We ran rSCAN on CuPt-ordered In$_{0.5}$Ga$_{0.5}$P(11$\bar{2}$0) (space group R3m) (d$_{slab}$ = 10.0 Å) (remark: doubtful: it includes the strain energy of another functional's geometry) and found that its surface energy σ is 0.72 J/m².
When Br1 I1 Ni1 (space group R3m) is calculated with PBE+D3(BJ), the computed maximum gap around the Fermi energy is 0.296 eV and the computed HOMO-LUMO gap is 0.296 eV.
We ran PBE on Bi2 Cs1 O4 Tl1 (space group C2) and found that its computed electronic band gap is 2.32 eV.
We ran r2SCAN on substitutional tin on the arsenic site (next to 3 B and 1 Ga) in As3 B1 Ga1 In1 (space group P3m1) (1 out of 12) and found that its ΔE$_{sub}$ is 0.19 eV.
We ran LDA on a (111)-oriented film of ordered Mg$_{0.75}$Cd$_{0.25}$ (thickness t ≈ 8 Å) and found that its computed electronic band gap is 0.00 eV.
When N2 O1 Si2 (space group Cmc2$_{1}$) is calculated with PBEsol+D3, the computed maximum gap around the Fermi energy is 4.857 eV and the computed HOMO-LUMO gap is 4.857 eV.
When the (11-20) surface of CaZn2As2 (space group P-3m1) (8.4 Å film) is calculated with PBE+D3 (remark: doubtful: it includes the strain energy of another functional's geometry), the surface energy σ is 0.87 J/m².
We ran rev-vdW-DF2 on neutral antisite tellurium on the bismuth sublattice (site 1 of 3) in Bi3 Ge1 Sb1 Te7 (space group P3m1) (36-atom supercell, referenced to the pure elements) and found that its formation enthalpy is 1.25 eV.
When As1 Li2 Mg2 P1 (space group P$\bar{4}$m2) is calculated with PBEsol, the maximum zone-centre vibrational frequency of the computational cell is 426.7 cm^-1 and the E$_{mix}$ (ref. LiMgP and LiMgAs, both F$\bar{4}$3m) is 3.345 meV atom⁻¹.
When Ge2 Hf1 Si2 Ti1 (space group F222) is calculated with PBEsol, the lattice constant a is 4.979 Å, the b is 8.533 Å, the lattice parameter c is 8.830 Å, the theoretical density is 7.573 g/cm³, the mean NN distance is 2.622 Å and the average distance between Hf and its 10 nearest neighbours is 2.775 Å.
When Mo substituting for Co in Cr3Co3Ir2 (space group P-6m2) (1 in 9) is calculated with r2SCAN, the ΔE$_{sub}$ is -0.10 eV.
When Bi1 I2 Sb1 Se2 (space group Pmn2$_{1}$) is calculated with PBE+D3(BJ), the lattice constant a is 4.153 Å, the b is 8.634 Å and the lattice parameter c is 10.48 Å.
When Ag1 Br1 Cl1 Na1(11$\bar{2}$0) (space group R3m) (d$_{slab}$ = 6.1 Å) is calculated with LDA, the CBM depth below vacuum is 2.83 eV.
When N2 O1 Ti2 Zr1(110) (space group I4mm) (d$_{slab}$ = 6.6 Å) is calculated with PBEsol, the mean NN distance is 2.068 Å, the distance between the top and bottom atomic planes of the slab is 4.676 Å and the smallest interatomic separation is 1.957 Å.
When a (100)-oriented film of Ni1 Si1 (approx. thickness 8 Å, Al instead of the outermost Si) is calculated with PBE, the vacuum work function is 4.23 eV.
We ran PBE on Pb1 Sn1 (space group F$\bar{4}$3m) and found that its density of states within about 0.4 eV of the Fermi energy is 0.213 states/eV per atom.
When Co3Cl5Br (space group Cm) is calculated with rev-vdW-DF2 (remark: doubtful: the gap is so narrow that the bands may be crossed or inverted), the computed electronic band gap is 0.11 eV.
When Al1 Li2 O4 V1 (space group Pmmn) is calculated with PET-OMat-S (machine-learned potential), the bulk modulus K is 113 GPa.
We ran PET-OMat-S (machine-learned potential) on hcp Ni(10$\bar{1}$0) (space group P6$_{3}$/mmc) (d$_{slab}$ = 16.9 Å) and found that its surface energy σ is 2.06 J/m². As measured, Ni (Fm-3m) has a mean surface energy of 2.28 J/m².
When a neutral ruthenium monovacancy in Al4 Cu1 Ru1 (space group I422) (24-atom supercell, referenced to the pure elements) is calculated with PBEsol, the formation enthalpy is 2.17 eV.
When a neutral mercury monovacancy in Hg1 K1 Sb1 (space group P6$_{3}$/mmc) (24-atom supercell, referenced to the pure elements) is calculated with MACE-MPA-0 (machine-learned potential), the formation enthalpy is 0.44 eV.
When a neutral platinum monovacancy in L10 PtPd (biaxially strained by -0.75% in the (001) plane, supercell of 32 atoms, platinum-rich) is calculated with PET-OMAD-S (machine-learned potential), the formation enthalpy is 1.49 eV.
We ran HSE06 on a neutral oxygen monovacancy (site 2 of 6) in Hf3 N4 O6 Zr3 (space group Cm) (supercell of 32 atoms) and found that its computed maximum gap around the Fermi energy is 2.083 eV and its computed HOMO-LUMO gap is 1.721 eV.
We ran PBE+D3(BJ) on a 2D sheet of Hf1 Te2 (space group P$\bar{3}$m1) (thickness 1 layer) and found that its ΔH$_{f}$ is -0.68 eV/atom.
When neutral antisite indium on the gallium sublattice (site 1 of 2) in Al1 Ga2 In1 O6 (space group R3) (supercell of 40 atoms) is calculated with HSE06@PBE, the computed maximum gap around the Fermi energy is 4.252 eV and the computed HOMO-LUMO gap is 4.252 eV.
We ran PBE on tetragonal SiS$_{2}$ (space group I$\bar{4}$2d) and found that its lattice constant a is 5.651 Å, its lattice parameter c is 8.715 Å, its theoretical density is 2.201 g/cm³, its mean NN distance is 2.154 Å and its smallest interatomic separation is 2.154 Å. Experiment gives it a = 5.42, c = 8.718 Å (X-ray diffraction). Experiment gives SiS2 (orthorhombic, Ibam) a density of 2.02 g/cm³.
We ran PBE on Al2 Co1 Rh1(110) (space group P4/mmm) (d$_{slab}$ = 4.2 Å) and found that its mean NN distance is 2.474 Å, its distance between the top and bottom atomic planes of the slab is 2.241 Å and its smallest interatomic separation is 2.451 Å.
When a 2D sheet of 3R-MoS$_{2}$ (3 ML) is calculated with PBE, the computed min. direct gap is 1.604 eV.
When ordered Ta$_{0.5}$Nb$_{0.5}$C (space group C2/m) is calculated with PBE, the atomic volume is 11.2 Å^3/atom.
We ran PET-OMat-S (machine-learned potential) on Ba1 Zn2 (space group Imma) and found that its atomic volume is 28.6 Å^3/atom.
We ran PBE0@PBE on a neutral O interstitial in CsLiSO4 (space group P63) (28-atom cell) and found that its computed maximum gap around the Fermi energy is 6.882 eV and its computed HOMO-LUMO gap is 6.882 eV.
We ran PET-MAD-S 1.6+D3(BJ) (machine-learned potential) on beta-Si$_{3}$N$_{4}$(0001) (d$_{slab}$ = 4.4 Å) and found that its surface energy σ is 3.34 J/m². When Si3N4 (phase not stated) is measured, the mean surface energy is 1.8 J/m² (clean powder surface).